First-principles data

At the LDA level, ordered Cs0.6Li0.4Br (No. 8) shows a theoretical largest Eg near the Fermi energy of 3.960 eV and a theoretical E_gap (HOMO-LUMO) of 3.960 eV.
According to HSEsol, a substitutional lutetium impurity at the strontium site in Sr2CaMoO6 (No. 14) (1 in 8) has a theoretical largest Eg near the Fermi energy of 2.872 eV, a theoretical E_gap (HOMO-LUMO) of 0.134 eV, a net spin magnetisation per cell of 1 μB and a largest on-site spin moment of 0.521 μB. In the lab, undoped Sr2CaMoO6 (P21/c) shows an optical gap of 2.7 eV (at room temperature, from the onset of optical absorption).
At the HSE level, a substitutional selenium impurity at the sulfur site in germanium disulfide (No. 122) (1 in 32) shows a theoretical largest Eg near the Fermi energy of 3.671 eV and a theoretical E_gap (HOMO-LUMO) of 3.671 eV. In the lab, undoped GeS2 (amorphous) shows an optical gap of 3.07 eV.
According to DD-RSH-CAM, Li3VOF5 (P1) (remark: doubtful) has a theoretical largest Eg near the Fermi energy of 9.409 eV.
At the r²SCAN0 level, Mo substituting for Ti in ilmenite NiTiO3 (R-3) (7.14% Mo) (remark: not the ground state; doubtful) shows a theoretical largest Eg near the Fermi energy of 2.866 eV, a theoretical E_gap (HOMO-LUMO) of 2.866 eV, a net spin magnetisation per cell of 26 μB and a largest on-site spin moment of 1.759 μB.
According to SOGGA, a substitutional actinium impurity at the barium site in Ba2LaTaO6 (No. 148) (1 in 8) has a theoretical largest Eg near the Fermi energy of 3.688 eV and a theoretical E_gap (HOMO-LUMO) of 0.000 eV.
At the HSE level, a neutral phosphorus antisite on the aluminum site (site 2 of 6) in Al3NP2 (No. 156) (36-atom cell) shows a theoretical largest Eg near the Fermi energy of 0.891 eV and a theoretical E_gap (HOMO-LUMO) of 0.891 eV.
At the HSE level, a neutral bismuth vacancy in BiInF6 (No. 148) (32-atom cell) shows a theoretical largest Eg near the Fermi energy of 4.381 eV and a theoretical E_gap (HOMO-LUMO) of 0.000 eV.